{"compound": "SrMnPb2", "space_group": "I4/mmm", "system": "in the SrMnSn2 lattice", "method": "DFT (LDA)", "density of states within about 0.2 eV of the Fermi energy [states/eV per atom]": 0.817, "spin polarisation in the vicinity of the Fermi level [%]": -13.84, "largest atomic spin magnetic moment [Bohr magnetons]": 2.949}
{"compound": "alpha-Zr", "system": "ε_biax = -1.5% in the (10-10) plane", "method": "PW91+SOC", "density of states within about 0.2 eV of the Fermi energy [states/eV per atom]": 1.040}
{"compound": "PtNiGe2", "space_group": "Pmc2_1", "system": "-1.2% [010] uniaxial strain", "method": "DFT-PBEsol", "density of states within about 0.2 eV of the Fermi energy [states/eV per atom]": 0.268, "E(ε) − E(0) [meV per atom]": 1.006, "uniaxial stress σ (positive in tension) [GPa]": -1.734}
{"compound": "Mn3Co2Ni", "space_group": "P-3m1", "method": "vdW-DF-cx", "density of states within about 0.2 eV of the Fermi energy [states/eV per atom]": 0.755, "spin polarisation in the vicinity of the Fermi level [%]": 78.09, "largest atomic spin magnetic moment [Bohr magnetons]": 3.206}
{"compound": "TiPtS2Se2", "space_group": "C2/m", "method": "r2SCAN+rVV10", "remark": "doubtful", "density of states within about 0.2 eV of the Fermi energy [states/eV per atom]": 0.090}
{"compound": "hexagonal close-packed Zn", "system": "-1% [0001] uniaxial strain", "method": "DFT (LDA)", "density of states within about 0.2 eV of the Fermi energy [states/eV per atom]": 0.198, "mean Fermi velocity ⟨v_F⟩ [10⁵ m/s]": 14.44}
{"compound": "L11 CoPt", "space_group": "R-3m", "system": "-3% [0001] uniaxial strain", "method": "DFT-PBE", "density of states within about 0.2 eV of the Fermi energy [states/eV per atom]": 1.056, "mean Fermi velocity ⟨v_F⟩ [10⁵ m/s]": 3.866, "spin polarisation in the vicinity of the Fermi level [%]": -64.53, "largest atomic spin magnetic moment [Bohr magnetons]": 1.874, "measured": "unstrained CoPt (P4/mmm): ordered moment = 1.7 μB (powder, for Co, neutron diffraction)"}
{"compound": "NiCuSnBi", "space_group": "P3m1", "method": "rSCAN", "density of states within about 0.2 eV of the Fermi energy [states/eV per atom]": 0.409}
{"compound": "SnGe2C", "space_group": "P3m1", "method": "rev-vdW-DF2", "density of states within about 0.2 eV of the Fermi energy [states/eV per atom]": 0.440, "mean Fermi velocity ⟨v_F⟩ [10⁵ m/s]": 6.409}
{"compound": "Cd2Sn2S3Te", "space_group": "Pmmm", "method": "DFT-r2SCAN", "density of states within about 0.2 eV of the Fermi energy [states/eV per atom]": 0.155}
{"compound": "tetragonal WSi2", "system": "-0.75% [100] uniaxial strain", "method": "WC", "density of states within about 0.2 eV of the Fermi energy [states/eV per atom]": 0.088, "E(ε) − E(0) [meV per atom]": 0.949, "uniaxial stress σ (positive in tension) [GPa]": -2.945}
{"compound": "NbTiMoN3", "space_group": "Amm2", "method": "DFT-r2SCAN", "density of states within about 0.2 eV of the Fermi energy [states/eV per atom]": 0.094}